Calculated properties

According to LDA, monoclinic ordered Na0.5Li0.5CdI3 (Cm, no. 8) has a computed lowest direct bandgap of 2.035 eV.

At the HSE06 level, rhombohedral Ga3AlB3N7 (R3m, no. 160) (P = 4 GPa) shows a computed lowest direct bandgap of 4.779 eV.

At the HSEsol level, paraguanajuatite (Bi2Se3) (-1.5% [0001] uniaxial strain) shows a computed lowest direct bandgap of 0.642 eV. In the lab, unstrained Bi2Se3 (tetradymite, R-3m) shows a band gap of 0.27 eV (298 K).

At the HSE06 level, baddeleyite TiO2 (+3% biaxial strain in (001), no Poisson relaxation) shows a computed lowest direct bandgap of 4.066 eV, an energy relative to the unstrained structure of 20.63 meV per atom and a mean in-plane stress σ∥ (positive = tensile) of 9.261 GPa. When unstrained TiO2 (anatase, I41/amd) is measured, the smallest direct gap is 3.5 eV.

At the LDA (VWN) level, monoclinic ordered Ca2PI0.5Br0.5 (P2/m, no. 10) shows a computed lowest direct bandgap of 1.492 eV.

According to HISS+SOC, 4H-SnS2 (P63mc, no. 186) (sheared by +2.25% between the [1-100] and [11-20] axes) has a computed lowest direct bandgap of 2.819 eV. Measurements on unstrained SnS2 (CdI2 type, P-3m1) find a smallest direct gap of 2.88 eV (single crystal, forbidden direct transitions, optical absorption).

At the LDA level, orthorhombic ordered Ge0.125Si0.875 (Pmm2, no. 25) shows a computed lowest direct bandgap of 0.537 eV.

According to GLLB-SC, chalcostibite CuSbS2 (Pnma, no. 62) ((001) biaxial strain, ε = -1.5%) has a computed lowest direct bandgap of 2.083 eV. In the lab, unstrained CuSbS2 (orthorhombic chalcostibite, Pnma) shows a smallest direct gap of 1.41 eV (powder, UV-VIS-NIR diffuse reflectance).

At the HSE06 level, monoclinic ordered ZnGaSnSb2.5As0.5 (C2, no. 5) (remark: doubtful) shows a computed lowest direct bandgap of 0.229 eV.

At the r2SCAN level, trigonal lithium strontium oxide (Li2SrO2) (P-3m1, no. 164) shows a computed lowest direct bandgap of 5.118 eV.

At the MS-PBEl level, trigonal ordered W0.75Mo0.25S1.25Se0.75 (P3m1, no. 156) shows a computed lowest direct bandgap of 1.148 eV.

At the HSEsol level, InAl2P2As (I-4m2) (-3.6% uniaxial strain along [110]) shows a computed lowest direct bandgap of 2.344 eV.

According to DD-RSH-CAM+SOC, tetragonal CaTl2SiSe4 (I-42m, no. 121) has a computed lowest direct bandgap of 1.477 eV.

According to r2SCAN50+SOC, monoclinic CdScGaSe2Te2 (C2, no. 5) has a computed lowest direct bandgap of 4.724 eV.

At the r2SCAN+rVV10 level, rhombohedral Si2Br (R-3m, no. 166) shows a computed lowest direct bandgap of 1.817 eV.

At the PBEsol level, tetragonal ordered Mg0.25Zn0.75S (P-4m2, no. 115) shows a computed lowest direct bandgap of 2.302 eV. In experiments on Mg0.25Zn0.75S (alloy, P63mc), the band gap is 3.95 eV (film, 300 K, optical transmission).

According to HSE06@PBE, rhombohedral Ba2PCl (R-3m, no. 166) has a computed lowest direct bandgap of 1.822 eV.

At the HSE06+D3(BJ) level, monoclinic ordered In0.5Ga0.5BiS (Cm, no. 8) (sheared by +2.25% between the [001] and [010] axes) shows a computed lowest direct bandgap of 0.751 eV, an energy relative to the unstrained structure of 0.909 meV per atom and a τ of 0.485 GPa.

According to HSE06, orthorhombic cesium indium phosphide (Cs3InP2) (Ibam, no. 72) has a computed lowest direct bandgap of 1.337 eV.

According to DD-RSH-CAM, RbAgGaF5 (Pmmm) has a computed lowest direct bandgap of 9.375 eV.

According to HSE06, CdZnSnSe4 (I-4) (+2% biaxial strain in the (001) plane, other dimensions held) has a computed lowest direct bandgap of 1.746 eV.

At the RS-DDH level, MgZn2Te3 (P3m1) shows a computed lowest direct bandgap of 2.304 eV.

According to HSE06, rhombohedral rubidium chloride (RbCl3) (R-3m, no. 166) has a computed lowest direct bandgap of 4.413 eV.

According to ωB97X, orthorhombic Al3BP3As (Pmm2, no. 25) ((001) biaxial strain, ε = -0.5%) has a computed lowest direct bandgap of 6.137 eV.

At the r2SCAN50 level, tetragonal ordered MgSe0.2Te0.8 (I-4m2, no. 119) shows a computed lowest direct bandgap of 5.361 eV.

At the evGW@r2SCAN level, cubic LiZrRhSn intermetallic (F-43m, no. 216) (-2.25% biaxial strain in (001), no Poisson relaxation) shows a computed lowest direct bandgap of 2.229 eV.

According to MS2, tetragonal ordered CdS0.75Se0.25 (I4/mmm, no. 139) (-2% [100] uniaxial strain) has a computed lowest direct bandgap of 1.192 eV.

At the optB88-vdW level, SnPb3STeSe2 (Pmm2) (+2% uniaxial strain along [100]) shows a computed lowest direct bandgap of 0.532 eV.

At the HSE06+D3 level, PtN2O2 (R-3m) (+4.5% biaxial strain in the (0001) plane, other dimensions held) shows a computed lowest direct bandgap of 3.443 eV, an energy relative to the unstrained structure of 43.89 meV per atom and a mean in-plane stress σ∥ (positive = tensile) of 10.94 GPa.

According to mBEEF, trigonal potassium lithium palladium chloride (KLiPdCl6) (P312, no. 149) has a computed lowest direct bandgap of 1.965 eV.

According to WC, tetragonal cesium thallium fluoride (Cs4TlF5) (I4, no. 79) has a computed lowest direct bandgap of 4.687 eV.

At the B3LYP level, KNaMg2Ge4O10F2 (C2/m) (on the lattice of KNaMg2Si4O10F2) shows a computed lowest direct bandgap of 5.813 eV.